Computed values

[HISS] ordered Ga₀.₅Al₀.₅As₀.₅Sb₀.₅ [P3m1]: calculated band gap = 0.71 eV
[HSE06 hybrid DFT] RhLiNa₂H₆ [P3̄m1], +1.6% biaxial strain in the (0001) plane: calculated band gap = 4.07 eV
[revM11] HgAg₂Br₂I₂ [P1], +1.5% biaxial strain in the (010) plane, other dimensions held: calculated band gap = 6.71 eV
[HSE06 hybrid DFT] Pd₃Hg₂ [C2/m], on the lattice of Hg2Ag3: calculated band gap = 0.00 eV
[mBEEF] ordered CdSn₀.₅Si₀.₅N₂ [I4̄]: calculated band gap = 0.82 eV
[MS0] TlFeS2 [C2/m] (remark: not the ground state; doubtful): calculated band gap = 0.00 eV
[vdW-DF-cx] B₃PAsSb [P3m1], at 2 GPa: calculated band gap = 0.47 eV
[r2SCAN meta-GGA] Au₅LaF₈ [I4̄m2]: calculated band gap = 1.09 eV
[HSE06 hybrid DFT] Ge3Si5 [P-4m2], +1.2% biaxial strain in the (110) plane: calculated band gap = 0.94 eV
[HSE06 hybrid DFT] GaAgSrN [P4/nmm], on the lattice of SrCuGaN: calculated band gap = 0.00 eV
[HSE06 hybrid DFT] SnCuBaGe₂ [I4mm]: calculated band gap = 0.00 eV
[r2SCAN meta-GGA] Cs₄H₄Se₃S [Cm]: calculated band gap = 3.28 eV
[HISS] CuTaTi [P4/nmm]: calculated band gap = 0.00 eV
[HSE03] Sn₂AgMgSr [I4̄m2], +3% uniaxial strain along [001], other dimensions held: calculated band gap = 0.00 eV
[HSE06 hybrid DFT] Pb₄Si₃C [P3m1]: calculated band gap = 0.00 eV
[DFT-LDA] rock-salt CaO [Fm-3m]: calculated band gap = 3.50 eV; vs experimental value: optical gap 6.9 eV (at an unstated temperature)